Simulation summary

breithauptite (NiSb) (space group P63/mmc), -1% uniaxial strain along [0001] by DFT-LDA → volume 16 Å3/atom [measured: unstrained NiSb (P63/mmc): volume = 17.28 Å³/atom (diffraction)]
Ba₂ZrTiO₆ (space group P4/mmm, No. 123), (001) plane strained biaxially by +0.75% by DFT (PBE) → volume 14 Å3/atom
Na₆MnV₂F₁₈ (space group P1, No. 1) by PBE+U → volume 14 Å3/atom
AgW (space group Pm-3m, No. 221) by r2SCAN meta-GGA → volume 16 Å3/atom
rhombohedral MoS₂ by rev-vdW-DF2 → volume 18 Å3/atom [measured: volume = 17.68 Å³/atom (diffraction)]
B11 TiCu by PET-OMat-S (machine-learned potential) → volume 14 Å3/atom [measured: volume = 14.22 Å³/atom (diffraction)]
NiPt (space group P-6m2, No. 187) by DFT-LDA → volume 13 Å3/atom
Tl₃ZnCl₅ (space group I4/mcm, No. 140) by PET-OMat-S (machine-learned potential) → volume 30 Å3/atom
Nb2CN (space group R-3m), -1.5% biaxial strain in the (10-10) plane by PET-OMat-S (machine-learned potential) → volume 11 Å3/atom
In₂TeSe (space group R3m, No. 160) by PBE+D3(BJ) → volume 32 Å3/atom
LiNbWO₆ (space group R3, No. 146) by PET-OMat-S (machine-learned potential) → volume 12 Å3/atom [measured: LiNbWO6 (P-421m): volume = 11.29 Å³/atom (diffraction)]
LuNi₄Sn (space group F-43m, No. 216), (001) plane strained biaxially by +0.5% by DFT (PBEsol) → volume 14 Å3/atom [measured: unstrained LuNi4Sn (F-43m): volume = 14.18 Å³/atom (diffraction)]
HfMoC₂O₈ (space group I-4m2, No. 119), at a pressure of 1.5 GPa by DFT (PBEsol) → volume 9 Å3/atom
Li2Ba2Cd3Sn3 (space group Cm), -2.25% biaxial strain in the (100) plane by DFT (PBEsol) (remark: doubtful: the k-mesh, or the interpolation on it, may be too coarse) → volume 26 Å3/atom
W2SO9 (space group Cmmm), at 3 GPa by BLYP → volume 14 Å3/atom
SnGe (space group Pmma), +0.8% uniaxial strain along [100] by GFN1-xTB (tight binding) → volume 28 Å3/atom